crystal, space group, functional, result, lab value
α-germanium, -, DFT (LDA), speed of sound for longitudinal waves 5.08 km s⁻¹; S-wave velocity VS 3.07 km s⁻¹; Debye characteristic temperature 358 K, "longitudinal speed of sound 5400 m/s (low frequency), transverse speed of sound 3.207 km/s (cubic, 0 K), Debye temperature 360 K (diamond type)"
GdScS₃, "Pnma, No. 62", r2SCAN+rVV10, V/N 21 Å3/atom, volume 21.24 Å³/atom (diffraction)
potassium triniobate (KNb₃O₈), "Cmcm, No. 63", BEEF-vdW, E_f -2.7 eV atom⁻¹, -
Tl₂CeP₂S₇, "P2₁/c, No. 14", r2SCAN0, a-axis lattice constant 9.575 Å; b 6.758 Å; length of lattice vector c 20.692 Å; lattice angle β 109.07 deg, -
lanthanum oxybromide (LaOBr), "P4/nmm, No. 129", r2SCAN+rVV10, V/N 21 Å3/atom, volume 21.31 Å³/atom (diffraction)
orthorhombic potassium cyanide, "Pmmn, No. 59", DFT (r2SCAN), computed smallest direct gap 5.92 eV, -
Rb₄Ge(P₂Se₆)₂, "Pca2₁, No. 29", DFT (PBEsol), E_f -0.5 eV atom⁻¹, -
monoclinic nickel diphosphide, -, rVV10, computed energy gap 0.4 eV, band gap 0.73 eV (optical absorption edge at room temperature)